First-principles data

Q: What does r2SCAN+rVV10 give for Na2GeSeCl2 (space group Pmn21)?
A: The electron effective mass for density of states calculations is 0.84 mₑ, the electron effective mass in the lightest direction is 0.16 mₑ, the interband spacing to the next-higher band at the electron band edge is 0.16 eV, the m*_DOS,h is 0.51 mₑ, the m_h* along the lightest direction is 0.13 mₑ and the splitting between the top two valence bands at the VBM is 0.14 eV.

Q: What does an optimally tuned hybrid with spin-orbit coupling give for PdSeO3 (space group C2/m)?
A: The calculated band-gap energy is 2.65 eV.
Experiment gives PdSeO3 (P21/m) an optical gap of 2.71 eV (nanostructure, 2 layers, UV-vis absorption).

Q: What does r²SCAN give for TiSnSb (space group Fddd)?
A: The volume is 21.9 Å^3/atom.
In the lab, it shows a volume of 21.56 Å³/atom (diffraction).

Task: estimate the r²SCAN result for cadmium dolomite (MgCd(CO3)2).
Answer: r2SCAN electronic dielectric constant 2.93